{"formula": "Pd6Ge2As", "sg": "P-62m", "xc": "DFT (r2SCAN)", "formation energy [eV/atom]": -0.48}
{"formula": "BaSrCu2Ge6", "sg": "Amm2", "xc": "DFT (r2SCAN)", "formation energy [eV/atom]": -0.35}
{"formula": "Pt2Co4NiAl7", "sg": "Pm", "xc": "DFT (r2SCAN)", "formation energy [eV/atom]": -0.73}
{"formula": "monoclinic Cu2GeS3", "xc": "SevenNet-0+D3(BJ) (machine-learned potential)", "formation energy [eV/atom]": -0.39, "expt.": "formation enthalpy -0.3691 eV/atom (298 K, EMF with Cu4RbCl3I2 solid electrolyte)"}
{"formula": "Sc5ZrSb6", "sg": "C2/m", "xc": "N12", "remark": "doubtful: it includes the strain energy of another functional's geometry", "formation energy [eV/atom]": -0.80}
{"formula": "BaAu3Tl3", "sg": "Pmmn", "xc": "DFT (PBEsol)", "formation energy [eV/atom]": -0.32}
{"formula": "Ag2PbBr4", "sg": "C2/m", "xc": "MS2", "remark": "doubtful: it includes the strain energy of another functional's geometry", "formation energy [eV/atom]": -0.58}
{"formula": "NiSn3", "sg": "P6_3/m", "xc": "DFT (LDA)", "formation energy [eV/atom]": 0.05}
{"formula": "Mg2Ti3In", "sg": "Amm2", "xc": "vdW-DF", "remark": "doubtful: it includes the strain energy of another functional's geometry", "formation energy [eV/atom]": 0.12}
{"formula": "AgSn4", "sg": "P4/nbm", "xc": "DFT (r2SCAN)", "formation energy [eV/atom]": 0.14}
{"formula": "Pt3S2Te3Se", "case": "sheet", "xc": "DFT (LDA)", "remark": "doubtful: it includes the strain energy of another functional's geometry", "formation energy [eV/atom]": -0.31}
{"formula": "MgCdZnS3", "sg": "P6_3mc", "xc": "hybrid DFT (HSE06)", "formation energy [eV/atom]": -1.09}
{"formula": "ScZr2N3", "sg": "P-3m1", "xc": "hybrid DFT (HSE06)", "remark": "doubtful: it includes the strain energy of another functional's geometry", "formation energy [eV/atom]": -1.95}
{"formula": "Pb2Sn2Se3Te", "sg": "Amm2", "xc": "r2SCAN+rVV10+SOC", "formation energy [eV/atom]": -0.45}
{"formula": "CoPd3", "sg": "P6_3/mmc", "xc": "SevenNet-0 (machine-learned potential)", "formation energy [eV/atom]": 0.05}
{"formula": "Ir2RhS8", "sg": "P-1", "xc": "DFT (r2SCAN)", "formation energy [eV/atom]": -0.46}
{"formula": "Ni2CuTe6", "sg": "C2/m", "xc": "HSE06+D3(BJ)", "formation energy [eV/atom]": -0.23}
{"formula": "Ti2Co3Ga", "sg": "P-3m1", "xc": "WC", "remark": "doubtful: it includes the strain energy of another functional's geometry", "formation energy [eV/atom]": -0.50}
{"formula": "Ta4CrW3N4", "sg": "I4mm", "xc": "DFT (r2SCAN)", "formation energy [eV/atom]": -0.81}
{"formula": "BaPd4B", "sg": "Pnma", "xc": "MS-B86bl", "remark": "doubtful: it includes the strain energy of another functional's geometry", "formation energy [eV/atom]": -0.49}
{"formula": "Mg3Y3Hg3Tl2In", "sg": "Imm2", "xc": "DFT (LDA)", "remark": "doubtful: it includes the strain energy of another functional's geometry", "formation energy [eV/atom]": -0.49}
{"formula": "Sr2CuO3", "sg": "Immm", "xc": "MACE-MPA-0 (machine-learned potential)", "formation energy [eV/atom]": -2.22}
{"formula": "La5GaSe4", "sg": "I4/m", "xc": "r2SCAN+D4", "remark": "doubtful: it includes the strain energy of another functional's geometry", "formation energy [eV/atom]": -1.98}
{"formula": "WMoSTe3", "sg": "P21/m", "case": "sheet, 1 layer", "xc": "DFT (LDA)", "remark": "doubtful: it includes the strain energy of another functional's geometry", "formation energy [eV/atom]": -0.26}